CsErZnSe3 (Cmcm)
functional: DFT-HSE06
remark: 4f levels left out
calculated E_gap: 3.05 eV
lab value: optical gap = 2.56 eV (for the face normal to the 10.9 Å axis, at an unstated temperature, by optical absorption, on a single crystal)

radium scandium protactinium oxide (Ra2ScPaO6) (Fm-3m, #225)
functional: DFT-HSE06
calculated E_gap: 5.34 eV

VTe5 (Cmcm)
functional: DFT-HSE06
calculated E_gap: 0.00 eV

Sr2CeYCu2RuO10 (I4mm)
functional: DFT-HSE06
calculated E_gap: 0.88 eV

calcium bismuth sulfide (CaBi4S7) (Cm, #8)
functional: DFT-HSE06
calculated E_gap: 1.71 eV

Mn2TiTe6 (C2/m)
functional: DFT-HSE06
calculated E_gap: 0.00 eV

sodium thallium lanthanum bromide (Na2TlLaBr6) (R3, #146)
functional: DFT-HSE06
calculated E_gap: 4.85 eV

TlBr2F (C2/m, #12)
functional: DFT-HSE06
calculated E_gap: 2.55 eV

potassium europium beryllium fluoride (KEuBeF6) (P21/m, #11)
functional: DFT-r2SCAN
calculated E_gap: 1.02 eV

ordered ZnTe0.25Se0.75 (P-43m, #215)
functional: GW (G0W0@r2SCAN)
calculated E_gap: 2.43 eV

CsIr(SO4)2 (C2/m, #12)
functional: DFT-HSE06
calculated E_gap: 3.66 eV

Mg-Zr-Ag-In compound MgZrAgIn (Pmmm, #47)
functional: DFT-r2SCAN
calculated E_gap: 0.00 eV

PdSe (P42/mbc)
functional: DFT-r2SCAN
calculated E_gap: 0.35 eV
lab value: PdSe (B34, P42/m): band gap = 0.2 eV (polycrystal, thermal gap, n-type)

Ca3Ga2GeSi (Imm2, #44)
functional: DFT-HSE06
calculated E_gap: 0.00 eV

sodium copper rhodium fluoride (NaCuRhF6) (P42nm, #102)
functional: DFT-HSE06
calculated E_gap: 3.21 eV

CaAg2PbCl8 (P2/m)
functional: DFT-HSE06
calculated E_gap: 0.00 eV

ordered CdTe0.8S0.2 (R3m, #160)
functional: DFT-HSE06
calculated E_gap: 1.13 eV

Zn2(TeO3)Br2 (Pccn, #56)
functional: DFT-HSE06
calculated E_gap: 4.55 eV

α-CdP2O6
functional: DFT-HSE06
calculated E_gap: 6.06 eV

calcium antimonide (Ca2Sb) (I4/mmm, #139)
functional: DFT-HSE06
calculated E_gap: 0.43 eV

calcium molybdenum oxide (Ca2MoO5) (C2, #5)
functional: DFT-HSE06
calculated E_gap: 4.41 eV

1T-Nb2CS2 (P-3m1)
functional: DFT-HSE06
calculated E_gap: 0.00 eV
lab value: Nb2CS2 (MXene): band gap = 0 eV (a metal, no gap)

Ti-Ni compound Ti5Ni7 (P-3m1, #164)
functional: DFT-r2SCAN
calculated E_gap: 0.00 eV

MgCrTeO6 (P-31c, #163)
functional: DFT-r2SCAN
calculated E_gap: 0.00 eV

lithium strontium niobium fluoride (Li2SrNbF8) (I-4, #82)
functional: DFT-HSE06
calculated E_gap: 3.26 eV

vanadium sulfide (V3S5) (P-1, #2)
functional: DFT-HSE06
calculated E_gap: 0.00 eV

Sr4HgSn2 (R-3m)
functional: DFT-HSE06
calculated E_gap: 0.34 eV

barium calcium germanide (BaCa2Ge4) (Immm, #71)
functional: DFT-r2SCAN
calculated E_gap: 0.00 eV

TiSbS3 (Pnma)
functional: DFT-HSE06
calculated E_gap: 0.81 eV

KNpO2(CO3) (P63/mmc, #194)
functional: DFT-r2SCAN
calculated E_gap: 1.72 eV

Ho2O2Se (P-3m1, #164)
functional: GW (G0W0@r2SCAN)
remark: 4f levels left out
calculated E_gap: 3.81 eV

cesium strontium vanadium chloride (Cs2SrVCl6) (Fm-3m, #225)
functional: DFT-HSE06
calculated E_gap: 4.31 eV